Calculated properties

orthorhombic MnPt$_{3}$O$_{6}$ (Cmmm) | DFT-r2SCAN | V/N: 11.4 Å^3/atom
orthorhombic Mn$_{3}$FeSnSb (Pmm2) | DFT-r2SCAN | V/N: 17.8 Å^3/atom
hexagonal TlTaSe$_{2}$ (P$\bar{6}$m2) | r2SCAN+rVV10 | V/N: 24.5 Å^3/atom
rhombohedral Li$_{4}$Eu$_{3}$GeAs$_{2}$ (R$\bar{3}$m) | r2SCAN+rVV10 | V/N: 20.8 Å^3/atom
monoclinic RbKNb$_{2}$O$_{6}$ (Cm) | r2SCANh | V/N: 13.2 Å^3/atom
wurtzite-derived MgGeN$_{2}$ | DFT-r2SCAN | V/N: 11.7 Å^3/atom
triclinic FeThI$_{5}$Br (P1) | r2SCAN+U | V/N: 46.5 Å^3/atom
rhombohedral ScAsO$_{3}$ (R3m) | r2SCAN+rVV10 | V/N: 14.3 Å^3/atom
orthorhombic NaCaP (Pnma) | r2SCAN+rVV10 | V/N: 22.6 Å^3/atom
orthorhombic Li$_{5}$Mn$_{3}$P$_{4}$ (Pban) | DFT-r2SCAN | V/N: 16.2 Å^3/atom
PNHBr5 (Cm) | r2SCAN+D4 | V/N: 30.9 Å^3/atom
defect chalcopyrite ZnGa$_{2}$Se$_{4}$ | DFT-PBE | V/N: 25.0 Å^3/atom
tetragonal LiGaSe$_{2}$ (I$\bar{4}$2d) | HSEsol | V/N: 22.8 Å^3/atom [measured: LiGaSe2 (Pna21): volume 22.98 Å³/atom (diffraction)]
Mg2CdAs2 (P3m1) | DFT-HSE06 | V/N: 21.8 Å^3/atom
monoclinic NaBiSeS (Cc) | HSE06+D3 | V/N: 23.8 Å^3/atom
Tl2Cu2SnS4 (Ibam) | DFT-PBE | V/N: 23.8 Å^3/atom [measured: volume 22.58 Å³/atom (175 K, diffraction)]
GaVO4 (Fd-3m) | DFT-r2SCAN | V/N: 11.5 Å^3/atom
triclinic Li$_{11}$Ni$_{4}$Te$_{3}$O$_{19}$ (P1) | r2SCAN+U | V/N: 9.4 Å^3/atom
CaEuSi2O6 (Fm-3m) | DFT-r2SCAN | V/N: 9.5 Å^3/atom
RbSrCl₃ (P4/mmm, no. 123) | r2SCAN+rVV10 | V/N: 31.3 Å^3/atom
RbK₃ZnO₃ (P1, no. 1) | DFT-r2SCAN | V/N: 21.0 Å^3/atom
monoclinic Rb$_{3}$Pd$_{2}$Sc$_{3}$Se$_{10}$ (Cm) | r2SCAN+rVV10 | V/N: 28.4 Å^3/atom
triclinic PbLa$_{2}$ReO$_{6}$ (P$\bar{1}$) | DFT-r2SCAN | V/N: 17.0 Å^3/atom
rhombohedral Hf$_{2}$Al$_{4}$C$_{5}$ (R$\bar{3}$m) | DFT-PBE | V/N: 11.9 Å^3/atom